DFT results

Within CHGNet 0.3.0 (machine-learned potential), tetragonal Ni2SrBa3P2O12 [P-4m2] is found to have an average volume per atom of 12.0 A^3/atom.
Within r²SCAN-L, tetragonal AuIr3Y4 [P4/mmm] (pressurized to 3 GPa) is found to have an average volume per atom of 20.4 A^3/atom.
Within r²SCAN+D3(BJ), rhombohedral NbSeSH [R3m] (-3% uniaxial deformation along [11-20]) is found to have an average volume per atom of 15.5 A^3/atom.
monoclinic MnCr2 [C2/m] (+3% (010) biaxial strain) was studied in DFT (r2SCAN), where its average volume per atom equals 11.4 A^3/atom.
triclinic ZnCu2SiSSe3 [P1] was studied in PET-MAD-S 1.6 (machine-learned potential), where its average volume per atom equals 20.3 A^3/atom.
monoclinic Cu3Au2Ca2 [C2/m] (-1.2% uniaxial deformation along [001]) was studied in DFT (r2SCAN), where its average volume per atom equals 18.8 A^3/atom.
Within PET-OMAD-S (machine-learned potential), tetragonal VNbY2O8 [I-4m2] (-0.5% (110) biaxial strain) is found to have an average volume per atom of 13.7 A^3/atom.
orthorhombic GaIrLaSi [Cmcm] was studied in DFT-LDA, where its average volume per atom equals 19.5 A^3/atom.
Within DFT (r2SCAN), orthorhombic CuFe2Zr3 [Cmmm] is found to have an average volume per atom of 16.2 A^3/atom.
Within PET-OMat-S (machine-learned potential), orthorhombic bismuth oxysulphide [Pnnm] (pressurized to 3 GPa) (remark: doubtful: the cell's symmetry or starting geometry may have kept it from a lower structure) is found to have an average volume per atom of 17.5 A^3/atom.
Within DFT-LDA, orthorhombic In5P2Sb3 [Imm2] is found to have an average volume per atom of 30.1 A^3/atom.
rhombohedral VMnSc2O6 [R3] was studied in DFT (PBEsol), where its average volume per atom equals 10.7 A^3/atom.
orthorhombic lithium gallium disulfide [Amm2] was studied in DFT (PBEsol), where its average volume per atom equals 20.0 A^3/atom. As measured, LiGaS2 (Pna21) has a volume of 20.01 Å³/atom (diffraction).
Within hybrid DFT (HSE06), orthorhombic Zn4SnS3Se2 [Imm2] is found to have an average volume per atom of 23.5 A^3/atom.
Al6GaP4As3 [R3m] (+0.8% biaxial strain in the (0001) plane) was studied in hybrid DFT (HSE06), where its average volume per atom equals 21.7 A^3/atom.
Within PET-OMat-S (machine-learned potential), Rb2CaSe2O8 [R-3m] (-0.75% biaxial strain in the (0001) plane) is found to have an average volume per atom of 16.4 A^3/atom.
rhombohedral Ga5Pt2 [R-3m] was studied in r²SCAN+rVV10, where its average volume per atom equals 17.5 A^3/atom.
Within DFT (PBEsol), rhombohedral Zn4Cd2MgTe7 [R3m] (pressurized to 2 GPa) is found to have an average volume per atom of 29.2 A^3/atom.
Within r²SCAN+rVV10, monoclinic AlInCl6 [C2] is found to have an average volume per atom of 24.1 A^3/atom.
Within rev-vdW-DF2, monoclinic HfSbS4 [C2/m] is found to have an average volume per atom of 23.0 A^3/atom.
Within DFT (r2SCAN), rhombohedral Al4PtRu2 [R-3m] is found to have an average volume per atom of 14.8 A^3/atom.
Within hybrid DFT (HSE06), tetragonal Ni4Co4N [I4/mmm] (+3.6% uniaxial deformation along [001]) (remark: doubtful) is found to have an average volume per atom of 11.2 A^3/atom.
Within DFT (PBEsol), cubic AlInTe3 [Pm-3m] is found to have an average volume per atom of 30.0 A^3/atom.
Within hybrid DFT (HSE06), orthorhombic PdRuHf2P2 [Ama2] is found to have an average volume per atom of 17.4 A^3/atom.